Simulation summary

Task: estimate the HSE06 result for monoclinic CdAg2SiS2Se2 (C2) (+0.8% biaxial strain in the (001) plane).
Answer: strong optical absorption onset E_onset at 10 μm⁻¹ 3.398 eV, optical reflectivity at a wavelength of 589 nm 19.71 %, refractive index at a wavelength of 589 nm 2.591, extinction coefficient κ (λ = 589 nm) 0.114, refractive index at a wavelength of 193 nm 2.155 and extinction coefficient κ (λ = 193 nm) 1.459

Task: estimate the PBEsol result for orthorhombic Cu2ZnGeS4 (copper zinc germanium sulfide) (Ama2) (-3% biaxial strain in the (001) plane).
Answer: strong optical absorption onset E_onset at 10 μm⁻¹ 1.378 eV, optical reflectivity at a wavelength of 589 nm 29.38 %, refractive index at a wavelength of 589 nm 3.132, extinction coefficient κ (λ = 589 nm) 0.816, refractive index at a wavelength of 193 nm 2.314 and extinction coefficient κ (λ = 193 nm) 2.089
Experimentally, unstrained Cu2ZnGeS4 (I-4) has a refractive index of 2.65 (at 886 nm, variable-angle spectroscopic ellipsometry).

Q: What does LC-ωPBE give for thortveitite-type indium disilicate (at 10 GPa)?
A: The strong optical absorption onset E_onset at 10 μm⁻¹ is 11.73 eV, the optical reflectivity at a wavelength of 589 nm is 4.269 %, the refractive index at a wavelength of 589 nm is 1.521, the extinction coefficient κ (λ = 589 nm) is 0.000, the refractive index at a wavelength of 193 nm is 1.574 and the extinction coefficient κ (λ = 193 nm) is 0.000.

Q: What does TASK give for Mg3Nb2O8 (C2/m) (-3% uniaxial strain along [100])?
A: The strong optical absorption onset E_onset at 10 μm⁻¹ is 5.695 eV, the optical reflectivity at a wavelength of 589 nm is 9.544 %, the refractive index at a wavelength of 589 nm is 1.894, the extinction coefficient κ (λ = 589 nm) is 0.000, the refractive index at a wavelength of 193 nm is 2.714 and the extinction coefficient κ (λ = 193 nm) is 0.961.

Q: What does SCAN give for orthorhombic CaAg2SiS4 (Pmn2_1)?
A: The strong optical absorption onset E_onset at 10 μm⁻¹ is 3.470 eV, the optical reflectivity at a wavelength of 589 nm is 18.59 %, the refractive index at a wavelength of 589 nm is 2.516, the extinction coefficient κ (λ = 589 nm) is 0.000, the refractive index at a wavelength of 193 nm is 2.078 and the extinction coefficient κ (λ = 193 nm) is 1.388.

Q: What does rev-vdW-DF2 give for AlNbF8 (Amm2)?
A: The strong optical absorption onset E_onset at 10 μm⁻¹ is 5.725 eV, the optical reflectivity at a wavelength of 589 nm is 5.548 %, the refractive index at a wavelength of 589 nm is 1.616, the extinction coefficient κ (λ = 589 nm) is 0.000, the refractive index at a wavelength of 193 nm is 2.107 and the extinction coefficient κ (λ = 193 nm) is 1.010.

Q: What does PBEsol give for scheelite-type hafnium germanate (-1.2% biaxial strain in the (110) plane)?
A: The strong optical absorption onset E_onset at 10 μm⁻¹ is 4.681 eV, the optical reflectivity at a wavelength of 589 nm is 14.56 %, the refractive index at a wavelength of 589 nm is 2.234, the extinction coefficient κ (λ = 589 nm) is 0.000, the refractive index at a wavelength of 193 nm is 2.979 and the extinction coefficient κ (λ = 193 nm) is 0.714.

Q: What does r2SCAN give for double perovskite Sr2AlTaO6 (Fm-3m)?
A: The strong optical absorption onset E_onset at 10 μm⁻¹ is 4.910 eV, the optical reflectivity at a wavelength of 589 nm is 12.63 %, the refractive index at a wavelength of 589 nm is 2.103, the extinction coefficient κ (λ = 589 nm) is 0.000, the refractive index at a wavelength of 193 nm is 1.562 and the extinction coefficient κ (λ = 193 nm) is 0.832.